compound, space group, system, method, remark, result, lab value
λ-MnO2, -, -, DFT-PBE, -, atomic volume 11 A^3/atom, MnO2 (P42/mnm): volume 9.30 Å³/atom (diffraction)
ScAlN2, Pmmn, -, PET-MAD-S 1.6 (machine-learned potential), -, atomic volume 10 A^3/atom, -
quartz-type GaPO4, -, -2% (0001) biaxial strain, DFT-PBE, -, cell parameter a 4.910 Å; c 11.37 Å; theoretical density 3.457 g/cm^3; mean distance to the closest neighbouring atom 1.595 Å; minimum distance from Ga to its nearest neighbors 1.837 Å; largest Ga–ligand distance in the first coordination shell 1.848 Å, "unstrained GaPO4 (P3121): a = 4.9, c = 11.05 Å (single crystal); unstrained GaPO4 (trigonal (quartz form), P3121): density 3.54 g/cm³ (X-ray density)"
VSnSe4, -, sheet, PW91, -, work function Φ 5.7 eV, -
Pb2HfTiO6, P4/mmm, -, DFT-r2SCAN, -, calculated band gap 2.0 eV, -
In6WO12, R-3, "+2% uniaxial deformation along [11-20], cell otherwise fixed", CHGNet 0.3.0 (machine-learned potential), -, energy relative to the unstrained structure 2.877 meV/atom; applied uniaxial stress (σ > 0 for tension) 3.584 GPa, -
Pt2Ni3Cu5, C2/m, uniaxial strain ε = +3% along [100], DFT-PBE, doubtful, electronic DOS in a window of about ±0.2 eV centered on the Fermi energy 0.673 states/eV per atom, -
TaNbP2, P-6m2, -, DFT-PBE, -, lowest optical phonon frequency at Γ (imaginary shown as negative) 182.6 cm^-1, -
W2Ti2STe7, -, nanosheet, rev-vdW-DF2, -, mean distance to the closest neighbouring atom 2.664 Å; vertical height h between the lowest and highest atoms 10.65 Å; cell parameter a 3.370 Å; lattice parameter b 6.537 Å; mean radius of the first coordination shell around the titanium site 2.748 Å, -
NaNi3GeSi, Imm2, -, DFT-PBE, -, maximum local spin moment 0.000 μ_B, -
Hf2TiSe4Te2, P3m1, +0.8% (0001) biaxial strain, rev-vdW-DF2, -, energy relative to the unstrained structure 0.961 meV/atom; mean in-plane stress σ_∥ (positive = tensile) 0.871 GPa, -
CdSnO2, P4mm, at 2 GPa, HSE06@PBE, -, calculated lowest direct bandgap 1.567 eV, -
La2O2Te, I4/mmm, -1% (001) biaxial strain, DFT-PBE, -, cell parameter a 4.095 Å; c 13.29 Å; theoretical density 6.518 g/cm^3; mean distance to the closest neighbouring atom 2.622 Å; minimum distance from Te to its nearest neighbors 3.580 Å; largest Te–ligand distance in the first coordination shell 4.540 Å, "unstrained La2O2Te (tetragonal, I4/mmm): a = 4.12, c = 13.1 Å"
Mo3CrN4, P2/m, -, LAK, doubtful, electronic DOS in a window of about ±0.2 eV centered on the Fermi energy 0.489 states/eV per atom, -
Mn3Fe3GaSi, R3m, +0.5% uniaxial strain along [0001], DFT-PBE, doubtful, electronic DOS in a window of about ±0.2 eV centered on the Fermi energy 0.580 states/eV per atom; spin polarisation near the Fermi level 69.77 %; maximum local spin moment 2.483 μ_B; energy relative to the unstrained structure 0.269 meV/atom; applied uniaxial stress (σ > 0 for tension) 1.655 GPa, -
RbNb2O5, Cmmm, -0.75% (001) biaxial strain, DFT-r2SCAN, -, largest Nb–ligand distance in the first coordination shell 2.137 Å; relative change in the (001) interplanar spacing 0.151 %, -